DFT results

B3 MgSe was studied in HSE06@PBE, where its calculated band gap equals 3.56 eV. Experimentally, it has a band gap of 4.05 eV (zinc blende, 300 K).

Within HSE06@PBE, the (001) facet of stishovite (SiO2) (film thickness 8.1 Å) is found to have an electron affinity of 3.87 eV. As measured, SiO2 (phase not stated) has an electron affinity of 0.9 eV.

Neutral interstitial oxygen in monoclinic MgSn3Zn2O6 (Pm) (24-atom simulation cell, with respect to the elemental phases) was studied in vdW-DF-C09 (remark: doubtful: it includes the strain energy of another functional's geometry), where its formation energy equals -2.85 eV.

tetragonal CeAgSb2 (P4/nmm) was studied in r²SCAN, where its magnetization M equals 0.18 Bohr magnetons per atom. In the lab, it shows a saturation moment per atom of 0.1 μB (tetragonal ZrCuSi2 type, single crystal, 2 K, SQUID magnetometry).

An isolated sheet of rhombohedral Sb2SeTe2 (R3m) (1L nanosheet) was studied in HSEsol, where its calculated band gap equals 1.12 eV. When bulk Sb2SeTe2 (alloy, R-3m) is measured, the band gap is 0.42 eV (98 K, FTIR).

Within DFT-LDA, the (11-20) surface of Ge2SiC (P3m1) (8.8 Å film) is found to have a D(E) averaged from about 0.2 eV below to about 0.2 eV above EF of 0.097 states/eV per atom.

trigonal Zn6S5Te (P3m1) was studied in GGA-PBEsol, where its lattice parameter a equals 3.872 angstrom and its unit cell dimension c equals 19.02 angstrom.

Within PET-OMAD-S (machine-learned potential), a (110)-oriented orthorhombic Ru2IrAg surface (Pmmm) (film thickness 8.9 Å) is found to have a surface energy γ of 2.02 J/m^2.

Within PET-OMAD-S (machine-learned potential), a neutral Al vacancy in Ti3AlC (Pm-3m) (35-atom cell, from the pure elements) is found to have a formation energy of 3.21 eV.

Within PET-OMat-S (machine-learned potential), monoclinic In4PSb2As (Pm) is found to have a formation energy of -0.15 eV per atom.

Within PET-MAD-S 1.6 (machine-learned potential), rhombohedral GaAl4As4Sb (R3m) is found to have a lowest ω_opt(Γ) (< 0 if imaginary) of 43.95 cm-1.

Within GGA-PBEsol, a (101)-oriented tetragonal BaCu2As2 surface (I4/mmm) (film thickness 11.8 Å) is found to have an average distance from each atom to its closest neighbor of 2.563 angstrom, a film thickness t from the outermost nuclear positions of 10.57 angstrom and a closest atom–atom distance of 2.295 angstrom.